DFT results

Compound & Symmetry & System & measured & Functional & Remark & Result \\
\hline
Ge3 Pt8 Si5 & Pm & ε = +2% along [100], all other strain components zero & - & r2SCAN & - & calculated Eg 0.00 eV \\
GaAl2As3 & I-4m2 & - & - & GFN1-xTB (tight binding) & - & volume 22.4 Å³ per atom \\
N3 Ti2 Zr1 & C2/m & -2.4% isotropic strain within the (010) plane & - & TPSS & - & density of states N(E) averaged over approximately EF ± 0.4 eV 0.375 states/eV per atom \\
Al1 La1 P2 & P3m1 & - & - & PBE & - & volume 28.1 Å³ per atom \\
Co1 Si1 V1 & Pnma & - & - & LDA & - & calculated Eg 0.00 eV \\
B1 SrSe & - & uniaxially strained by -1.2% along [001] & unstrained SrSe (Fm-3m): zone-centre TO phonon = 141 cm⁻¹ & PBEsol & without LO-TO splitting & ω_max(Γ) 150 cm^-1 \\
Cl1 Nb1 P1 & P-6m2 & external pressure of 6 GPa & - & vdW-DF-C09 & - & density of states N(E) averaged over approximately EF ± 0.4 eV 0.598 states/eV per atom \\
Co2 O5 Sr2 & P4/mmm & without spin polarization & - & LDA+U & - & density of states N(E) averaged over approximately EF ± 0.2 eV 1.109 states/eV per atom \\
Na2 O3 Sn2 & R-3m & - & - & LDA & - & directional harmonic mean hole mass ⟨1/mh*⟩⁻¹ 0.182 m0 \\
Ge1 Sn2 Zr3 & Cm & - & - & LAK & - & formation energy from the elements -0.37 eV/atom \\
Ge5 Si9 & C2 & +0.8% isotropic strain within the (001) plane & - & Tersoff (force field) & - & volume 21.1 Å³ per atom \\
cubic perovskite LaAlO3 & - & ε_biax = -2.25% in the (001) plane, all other strains zero & unstrained LaAlO3 (R-3c): band gap = 5.6 eV (single crystal, optical measurement) & HSE06@PBE & - & calculated Eg 4.96 eV \\
GaBP2 & R3m & -3% biaxial strain in the (0001) plane & - & LAK & - & volume 15.5 Å³ per atom \\
O2 Sb1 & I41/amd & - & - & MS2 & doubtful: it includes the strain energy of another functional's geometry & structural energy difference relative to the C2/c form 252.4 meV/atom \\
Hf1 Si4 Ta3 & Pmm2 & external pressure of 7.5 GPa & - & PBE & - & density of states N(E) averaged over approximately EF ± 0.2 eV 0.415 states/eV per atom \\
Hf3 O8 Sn1 & P4/mmm & - & - & PBE & - & calculated Eg 1.62 eV \\
Co6 Ge6 Zr1 & P6/mmm & +3% isotropic strain within the (0001) plane & - & r²SCAN+rVV10 & - & density of states N(E) averaged over approximately EF ± 0.4 eV 0.594 states/eV per atom; ΔE vs. the undeformed cell 22.70 meV/atom; mean biaxial stress (tension positive) 9.008 GPa \\
Al1 Ga1 In1 P3 & P3m1 & - & - & PET-MAD-S 1.6 (machine-learned potential) & - & volume 22.1 Å³ per atom \\
Nb1 Ni1 O3 & P1 & - & - & PBE+U & - & magnetization M 0.22 μB per atom \\
Ga1 In1 S2 & R3m & - & - & PBE+D3(BJ) & - & volume 23.7 Å³ per atom \\
Sb2 Se1 Te2 & - & nanosheet, biaxially strained in plane by +2.25% & - & HSE06@PBE & doubtful & conduction band minimum below the vacuum level 4.73 eV \\
Ga1 In1 Se2 & R3m & ε_biax = -2.4% in the (0001) plane, all other strains zero & - & PBEsol+D3(BJ) & - & ΔE vs. the undeformed cell 11.41 meV/atom; mean biaxial stress (tension positive) -3.026 GPa \\
γ′-Cu3Al & - & -2% isotropic strain within the (001) plane & - & PBEsol & - & density of states N(E) averaged over approximately EF ± 0.2 eV 0.297 states/eV per atom; ΔE vs. the undeformed cell 8.136 meV/atom; mean biaxial stress (tension positive) -5.351 GPa \\
CsGeCl3 & R3m & - & - & PBEsol & - & G_VRH 11.48 GPa; polycrystalline Young's modulus (Hill) 27.07 GPa; C11 29.77 GPa; C12 5.90 GPa; C13 8.06 GPa \\
Cs1 Hg1 Se3 Y1 & Cmcm & ε_biax = +2% in the (001) plane, all other strains zero & - & LDA & - & directional harmonic mean hole mass ⟨1/mh*⟩⁻¹ 0.377 m0; ΔE vs. the undeformed cell 5.038 meV/atom; mean biaxial stress (tension positive) 1.312 GPa \\
B2 NiAl & Pm-3m & +1.5% biaxial strain in the (001) plane & - & PBE & - & density of states N(E) averaged over approximately EF ± 0.2 eV 0.424 states/eV per atom; average Fermi velocity 7.202 10⁵ m/s \\
La1 Zn2 & Imma & - & volume = 23.00 Å³/atom (diffraction) & PBEsol & - & volume 21.1 Å³ per atom \\
willemite-II Si3N4 & - & ε = +3% along [001], all other strain components zero & unstrained Si3N4 (amorphous): band gap = 5.0 eV (298 K) & GFN1-xTB (tight binding) & - & calculated Eg 4.45 eV \\
Ag2 Cu1 Sn1 & P3m1 & external pressure of 4 GPa & - & PBEsol & - & volume 16.9 Å³ per atom \\
Al4 Ni15 Ti1 & P4/mmm & +0.75% isotropic strain within the (110) plane & - & PBEsol & doubtful & density of states N(E) averaged over approximately EF ± 0.4 eV 0.800 states/eV per atom \\
K1 Nb1 O3 & Amm2 & starting from the Pm structure & volume = 12.94 Å³/atom (diffraction) & PBE & - & volume 13.4 Å³ per atom \\
Ge1 Si3 Zr2 & C2/m & - & - & rSCAN & - & density of states N(E) averaged over approximately EF ± 0.4 eV 0.242 states/eV per atom \\